Calculated properties

Ga6AsSb5 (space group Pmm2) by PET-OMat-S (machine-learned potential) (remark: without LO-TO splitting) → ω_max(Γ) 233 cm-1
ZnGa3 (space group P4/mmm), +0.5% uniaxial strain along [110] by GGA-PBEsol → density of states N(E) averaged over approximately E_F ± 0.2 eV 0.396 states/eV per atom, mean magnitude of the group velocity on the Fermi surface 11.92 10⁵ m/s, uniaxial tensile stress (negative in compression) 0.459 GPa
ordered Cs0.5K0.5ZnAs (space group P-3m1) by GGA-PBEsol (remark: without LO-TO splitting) → ω_max(Γ) 238 cm-1
Hf5Ir4Co (space group P4/mmm) by HSE (remark: not the ground state) → magnetization M 0.18 μB per atom
HgTiPt6 (space group P4/mmm) by HSE (remark: doubtful: it includes the strain energy of another functional's geometry) → formation enthalpy -0.60 eV atom⁻¹
CoNiCu3 (space group Imm2), at 10 GPa by OFR2 → density of states N(E) averaged over approximately E_F ± 0.2 eV 0.713 states/eV per atom, near-E_F spin polarization -48.77 %, largest local magnetic moment (spin contribution) 1.640 μB
ordered TaPdGe0.5Si0.5 (space group Pmc21) by MACE-MPA-0 (machine-learned potential) → shear modulus (VRH average) 73.95 GPa, Young's modulus (Voigt–Reuss–Hill average) 198.1 GPa, Poisson's ratio (Hill) 0.340, longitudinal wave velocity of the polycrystalline aggregate 4.991 km s⁻¹, polycrystalline shear wave velocity 2.460 km s⁻¹, θ_D from the mean sound velocity 331.3 K
UCoGa (space group P-62m) by TM → magnetization M 0.45 μB per atom; vs measured: saturation moment per atom 0.1867 μB (1.8 K, spontaneous magnetisation along c)